{"compound": "zinc-blende GaAs", "space_group": "No. 216", "system": "(110) biaxial strain, ε = -1.5%", "method": "bond-order (force field)", "atomic volume [Å³ per atom]": 22.3, "expt.": "unstrained GaAs (F-43m): volume = 22.59 Å³/atom (diffraction)"}